Calculated properties

WAl₅ in P6₃22, No. 182; DFT-r2SCAN; lattice parameter a: 4.865 Å; unit-cell edge length c: 8.825 Å; D_calc: 5.852 g/cm³; ⟨dNN⟩: 2.736 Å; shortest Al–neighbor distance in the first coordination shell: 2.733 Å; largest Al–ligand distance in the first coordination shell: 2.839 Å [experimental value: WAl5 (δ, hexagonal MoAl5-type): density = 5.71 g/cm³ (X-ray)]
MnFe2Ni9 in P4/mmm, +3% biaxial strain in the (110) plane, other dimensions held; DFT-PBEsol; net magnetization: 1.2 Bohr magnetons per atom
Cs₄SnPI₃ in P6̄m2, No. 187, +0.5% uniaxial strain along [0001]; DFT-PBE; lattice parameter a: 11.01 Å; unit-cell edge length c: 5.023 Å; D_calc: 3.345 g/cm³; ⟨dNN⟩: 3.499 Å; shortest Cs–neighbor distance in the first coordination shell: 3.546 Å; largest Cs–ligand distance in the first coordination shell: 4.345 Å
WTi₃Si₄ in Pmm2, No. 25; DFT (LDA); density of states within about 0.2 eV of the Fermi energy: 0.530 states/eV per atom
LaNiIn₂ in Cmmm, No. 65; DFT-PBEsol; formation energy from the elements: -0.5 eV/atom
L12 NiAu₃ in Pm3̄m, No. 221, +3% uniaxial strain along [110]; DFT-PBE (remark: doubtful); density of states within about 0.2 eV of the Fermi energy: 0.605 states/eV per atom; average Fermi velocity: 5.131 10⁵ m/s
CrNbF₆ in I4/mmm, No. 139, +4.5% biaxial strain in the (001) plane; PBE+U; net magnetization: 0.4 Bohr magnetons per atom
fluorite magnesium fluoride; DFT-PBEsol; computed E_gap: 6.2 eV [experimental value: MgF2 (P42/mnm): band gap = 12.0 eV]
Au₂CuIn in P3m1, No. 156; BLYP (remark: doubtful: it includes the strain energy of another functional's geometry); formation energy from the elements: 0.2 eV/atom
cubic BaZrO3 in Pm-3m; DFT-r2SCAN; computed Eg^dir: 3.972 eV [experimental value: smallest direct gap = 4.89 eV (cubic perovskite, UV-visible transmittance)]
AsGa₂Al₃N₆ in Cm, No. 8; GW (G0W0@PBE) (remark: doubtful: the cell's symmetry or starting geometry may have kept it from a lower structure); computed E_gap: 1.7 eV
TiNbMoSi₆ in P2, No. 3, +2.4% biaxial strain in the (001) plane; DFT-PBEsol; volume per atom: 14 Å3/atom
zinc(II) oxide in P4₂/mnm, No. 136; DFT-PBE; K0: 119 GPa [experimental value: ZnO (P63mc): bulk modulus = 141.4 GPa]
ReCu in P4/mmm, No. 123, on the lattice of TaCu; DFT-PBE; ⟨dNN⟩: 2.770 Å; ⟨dNN⟩ (Re site, 12-fold coordination): 2.779 Å
Cd₂ZnTe₃ in Imm2, No. 44, +1.5% uniaxial strain along [001]; DFT-r2SCAN; volume per atom: 33 Å3/atom
ordered SnS₀.₂Se₀.₄Te₀.₄ in Imm2, No. 44, +3% biaxial strain in the (100) plane; DFT-PBE; computed E_gap: 0.0 eV
GeSi3C4 in Pmm2, at 1 GPa; DFT (LDA); volume per atom: 11 Å3/atom
fluorite-type lanthanum dihydride; DFT-PBEsol; D_calc: 5.354 g/cm³; ⟨dNN⟩: 2.421 Å; lattice parameter a: 5.592 Å; ⟨dNN⟩ (La site, 8-fold coordination): 2.421 Å [experimental value: density = 5.14 g/cm³ (fcc), a = 5.646 Å (diffraction)]
SrInMnO₄ in I4mm, No. 107; DFT-r2SCAN (remark: not the ground state); D_calc: 6.106 g/cm³; ⟨dNN⟩: 2.032 Å; lattice parameter a: 3.813 Å; unit-cell edge length c: 12.02 Å; ⟨dNN⟩ (Mn site, 6-fold coordination): 1.959 Å
ordered BaZr₀.₅Ti₀.₅O₃ in Fm3̄m, No. 225, -0.5% uniaxial strain along [110]; AM05 (remark: doubtful); reciprocal of the direction-averaged inverse hole effective mass: 1.137 m0
Ca₂PbSnO₆ in P4/mmm, No. 123; DFT-PBE (remark: doubtful: it includes the strain energy of another functional's geometry); formation energy from the elements: -1.6 eV/atom
ordered Mg₀.₂₅Zn₀.₇₅O in P3m1, No. 156, -3.6% biaxial strain in the (11-20) plane; AM05; average electron effective mass: 0.22 m0
Ge3Si in P3m1; MACE-MPA-0 (machine-learned potential); frequency of the lowest Γ-point optical mode (negative values denote imaginary frequencies): 83.57 cm^-1
Hf3CN2 in Immm; LAK; density of states within about 0.2 eV of the Fermi energy: 0.240 states/eV per atom